{"compound": "yttrium indium sulfide Y2In2S", "space_group": "R-3m, no. 166", "system": "+1% equibiaxial strain in (0001)", "method": "r²SCAN", "lattice parameter a [Å]": 3.777, "unit cell dimension c [Å]": 32.65, "mass per unit volume [g/cm^3]": 5.426, "mean nearest-neighbor separation [Å]": 2.753, "minimum distance from Y to its nearest neighbors [Å]": 2.715, "longest Y–X distance (X = first-shell neighbor) [Å]": 2.715}
{"compound": "Zr-Ti-Ta-Mo compound ZrTiTa4Mo6", "space_group": "C2/m, no. 12", "system": "at 7.5 GPa", "method": "r²SCAN", "lattice parameter a [Å]": 9.004, "cell length b [Å]": 6.367, "unit cell dimension c [Å]": 7.152, "mass per unit volume [g/cm^3]": 12.28, "mean nearest-neighbor separation [Å]": 2.746, "minimum distance from Ta to its nearest neighbors [Å]": 2.740}
{"compound": "B4P2AsSb", "space_group": "Amm2, no. 38", "method": "r²SCAN", "lattice parameter a [Å]": 3.371, "cell length b [Å]": 6.753, "unit cell dimension c [Å]": 9.605, "mass per unit volume [g/cm^3]": 4.585, "mean nearest-neighbor separation [Å]": 2.024, "minimum distance from Sb to its nearest neighbors [Å]": 2.173}
{"compound": "SnCdTe2", "space_group": "P3m1", "system": "-1.5% biaxial strain in the (0001) plane", "method": "r²SCAN+rVV10", "lattice parameter a [Å]": 4.418, "unit cell dimension c [Å]": 17.13, "mass per unit volume [g/cm^3]": 5.578, "mean nearest-neighbor separation [Å]": 2.825, "minimum distance from Te to its nearest neighbors [Å]": 2.713, "longest Te–X distance (X = first-shell neighbor) [Å]": 2.968}
{"compound": "cesium bromide CsBr3", "space_group": "R-3m, no. 166", "method": "r²SCAN", "lattice parameter a [Å]": 6.516, "unit cell dimension c [Å]": 12.47, "mass per unit volume [g/cm^3]": 4.050, "mean nearest-neighbor separation [Å]": 2.840}
{"compound": "Sr-Ca-Au-Ag compound SrCaAu2Ag2", "space_group": "C2/m, no. 12", "method": "r²SCAN", "lattice parameter a [Å]": 8.192, "cell length b [Å]": 4.738, "unit cell dimension c [Å]": 7.512, "mass per unit volume [g/cm^3]": 8.399, "mean nearest-neighbor separation [Å]": 2.924, "average bond length from Sr to its 14 closest atoms [Å]": 3.489}
{"compound": "Ir4Ru", "space_group": "I4/m", "method": "r²SCAN", "lattice parameter a [Å]": 6.058, "unit cell dimension c [Å]": 3.830, "mass per unit volume [g/cm^3]": 20.56, "mean nearest-neighbor separation [Å]": 2.696, "average bond length from Ru to its 12 closest atoms [Å]": 2.705}
{"compound": "BCl3", "space_group": "P6_3/m, no. 176", "method": "HSE06+D3", "lattice parameter a [Å]": 6.255, "unit cell dimension c [Å]": 6.827, "mass per unit volume [g/cm^3]": 1.682, "mean nearest-neighbor separation [Å]": 1.733, "minimum distance from B to its nearest neighbors [Å]": 1.733, "longest B–X distance (X = first-shell neighbor) [Å]": 1.733, "experiment": "a = 6.14, c = 6.603 Å (BCl3 type, 90 K); BCl3 (hexagonal, P63): density 1.8 g/cm³ (calculated from unit cell)"}
{"compound": "lead cadmium selenide PbCd4Se5", "space_group": "Imm2, no. 44", "method": "HSE", "lattice parameter a [Å]": 4.381, "cell length b [Å]": 22.65, "unit cell dimension c [Å]": 6.236, "mass per unit volume [g/cm^3]": 5.644, "mean nearest-neighbor separation [Å]": 2.687, "minimum distance from Cd to its nearest neighbors [Å]": 2.654}
{"compound": "titanium molybdenum silicide TiMoSi2", "space_group": "Pmn2_1, no. 31", "method": "r²SCAN", "lattice parameter a [Å]": 3.942, "cell length b [Å]": 6.045, "unit cell dimension c [Å]": 4.835, "mass per unit volume [g/cm^3]": 5.765, "mean nearest-neighbor separation [Å]": 2.508}
{"compound": "K2Cd2OSe2", "space_group": "C2/m, no. 12", "system": "-3% equibiaxial strain in (010)", "method": "HSE", "lattice parameter a [Å]": 12.77, "cell length b [Å]": 4.304, "unit cell dimension c [Å]": 7.384, "mass per unit volume [g/cm^3]": 4.575, "mean nearest-neighbor separation [Å]": 2.472, "minimum distance from O to its nearest neighbors [Å]": 2.091}
{"compound": "Sr-Ag-In compound SrAgIn", "space_group": "Imm2, no. 44", "method": "r²SCAN", "lattice parameter a [Å]": 4.976, "cell length b [Å]": 7.995, "unit cell dimension c [Å]": 8.311, "mass per unit volume [g/cm^3]": 6.234, "mean nearest-neighbor separation [Å]": 3.043, "minimum distance from Ag to its nearest neighbors [Å]": 2.866, "experiment": "a = 4.959, b = 7.947, c = 8.519 Å (X-ray diffraction, on the paper's own axes)"}